Benchmark for Y2Co3Al9 (Cmcm)

Volume. Calculations give 15.82 Å³/atom with DFT-PBE and 15.51 Å³/atom with DFT-r2SCAN. Measurements give 15.83 Å³/atom (diffraction).